Calculated properties

Compound  Space group  System  Functional  Remark  Result  measured
M'-yttrium tantalate  P2/c, No. 13  -  HSE06 hybrid DFT  -  calculated direct gap Eg^dir 6.15 eV; D_calc 7.53 g/cm^3; signed distance to the hull of all other phases (positive above) -61 meV atom⁻¹  YTaO4 (C2/c): band gap 5.0 eV (transmittance); YTaO4 (M' monoclinic, P2/c): density 7.55 g/cm³ (lightly doped phosphor)
Ti₃C (101̄7) surface  R3̄m, No. 166  -  r2SCAN meta-GGA  -  workfunction 3.9 eV  -
Ga₂Sr₃Ba₃N₆  P6̄, No. 174  -  r2SCAN meta-GGA  with most of the surface rearranged  average surface energy of the equilibrium crystal shape 0.63 J m-2; ECS flatness 1.47; elongation of the Wulff shape 1; formation energy at a particle size of 5 nm -0.610 eV per atom  -
Ga9O11  Pm  -  a learned potential, on a structure that the potential relaxed and DFT didn't  -  equilibrium volume V0 from ML force field relaxation only (no DFT relaxation) 11.83 A^3/atom; MLIP formation energy (MLIP-relaxed structure, no DFT relaxation) -1.975 eV per atom; energy relative to competing phases from a machine-learning potential, on a geometry optimized with the potential but not with DFT 116 meV atom⁻¹  -
Pt₆NbTi₂ (301) surface  Immm, No. 71  slab: large  the study of adsorption in BEEF-vdW (on RPBE's structures)  -  σ_BEEF-vdW(ΔE_ads(H)) 0.14 eV  -
Pd₅B₂ (201) surface  C2/c, No. 15  -  r2SCAN meta-GGA  -  specific surface energy 1.7 J m-2  -
Sn₂Ca₃O₇  Cmc2₁, No. 36  -  HSE06 hybrid DFT  -  calculated bandgap 4.5 eV  -
V₄LiC₄  I4/mmm, No. 139  -  r2SCAN meta-GGA  -  compression modulus 185 GPa  -
NdTlO₃  Ibca, No. 73  -  r2SCAN meta-GGA  -  formation energy from the elements -2.2 eV per atom  -
Sc₄Eu₃O₉  R3, No. 146  -  r2SCAN meta-GGA  -  rigidity modulus 63 GPa; elastic modulus (E) 165 GPa  -
monoclinic cerium(III) phosphate  -  -  r2SCAN+U  -  compression modulus 119 GPa  bulk modulus 121 GPa (polycrystal)
CaF₂ (calcium fluoride)  P4₂/mnm, No. 136  -  HSE06 hybrid DFT  -  formation energy from the elements -4.0 eV per atom  CaF2 (Fm-3m): formation enthalpy -290.3 kcal/mol
Pt3PbSb2  Cmcm  (190) surface  r2SCAN meta-GGA  -  specific surface energy 0.7 J m-2  -
Mg4InSbTe4  C2221  -  HSE06 hybrid DFT  -  formation energy from the elements -0.8 eV per atom  -
Al₂BeSiO₆  Pnma, No. 62  -  HSE06 hybrid DFT  -  calculated direct gap Eg^dir 7.98 eV  -
NdBCTe  Cmce, No. 64  -  r2SCAN+rVV10  -  D_calc 6.53 g/cm^3; DOS(EF) 0.072 per eV per atom  -